Computed values

| crystal | space group | case | method | remark | magnetic moment [μB/atom] | experiment |
|---|---|---|---|---|---|---|
| TiNbO4 | Pnc2 | (010) surface, 4.7 Å film | DFT (r2SCAN) | - | 0.17 | - |
| NiCu | C2/m | (100) face, 8.1 Å film | DFT-PBEsol | - | 0.18 | - |
| DyLaRu6B3C | P-6m2 | - | r2SCAN+D3(BJ)-ATM | - | 0.41 | - |
| Heusler-type Mn3Si | - | - | DFT-PBEsol | doubtful | 0.27 | - |
| B2 TiCo | - | - | DFT-PBE | - | 0.44 | - |
| bcc Fe | - | (110) face, 9.9 Å film | DFT-PBEsol | - | 2.27 | - |
| Fe3Co2Ni | Cmmm | - | DFT-PBE | - | 2.05 | - |
| Fe2PtNi9 | P-3m1 | (0001) face, 12.4 Å film | DFT-PBE | - | 1.00 | - |
| Ru3HgB | Pm-3m | - | AM05 | - | 0.11 | - |
| NiGa2S4 | P-3m1 | free-standing 2D crystal, 2 layers | vdW-DF-cx | doubtful: the smearing may have much effect on the result | 0.21 | - |
| MnIrBr6 | C2/c | - | hybrid DFT (HSE06) | - | 0.50 | - |
| 1T-CrTe2 | P-3m1 | free-standing 2D crystal, 1 layer | rev-vdW-DF2 | - | 0.81 | - |
| FeNiI4 | P2_1/m | - | rVV10 | - | 1.00 | - |
| GdYGe2 | Amm2 | (010) face, 4.3 Å film | DFT (LDA) | - | 1.99 | - |
| Mn2Fe3 | - | (100)-oriented film, about 10 Å thick ({211} on the underlying cubic axes), with Co for the outermost Mn | DFT (LDA) | doubtful: the cells may be in different spin or electronic states, so their differences needn't come from the stated change | 0.23 | - |
| TaFe | Pm-3m | - | DFT-PBEsol | - | 0.43 | - |
| MgP2TiS6 | C2 | - | DFT (r2SCAN) | not the ground state | 0.20 | - |
| KCrS2 | R-3m | (11-20) face, 7.2 Å film | DFT (r2SCAN) | - | 0.75 | - |
| TiAg3 | Pm-3m | - | DFT-PBEsol | - | 0.52 | - |
| Fe3NiB4 | Imm2 | - | DFT-PBEsol | - | 0.42 | - |
| Fe7NiB4 | Amm2 | - | DFT-PBE | - | 1.11 | - |
| Ni3Fe | I4/mmm | (100) face, 3.5 Å film | DFT-PBE | - | 1.27 | - |
| Fe3Co | Immm | - | DFT-PBEsol | - | 2.30 | Fe0.75Co0.25 (alloy, Im-3m): saturation moment per atom = 2.45 μB (magnetization) |
| HfVS4 | P2/m | free-standing 2D crystal, 1 layer | DFT (LDA) | - | 0.13 | - |
| Ta3Mn3Sb2 | Pmm2 | - | vdW-DF | - | 0.71 | - |
| IrMn | P4/mmm | - | DFT (LDA) | - | 0.39 | - |
| Mn2P | P-62m | (10-10) face, 10.4 Å film | DFT-PBEsol | - | 1.26 | - |
| FeNiS2 | - | free-standing 2D crystal | DFT-PBE | - | 0.31 | - |
| V4GaS8 | F-43m | (001) surface, 4.8 Å film | DFT (r2SCAN) | - | 0.38 | - |
| fcc Ni | - | (111) face, 12.2 Å film | DFT-PBE | - | 0.66 | - |
| SmTe | P6_3/mmc | (10-10) face, 3.8 Å film | DFT (LDA) | - | 3.00 | - |
| CoFe | Imma | (001) face, 15.9 Å film | DFT-PBE | - | 2.19 | - |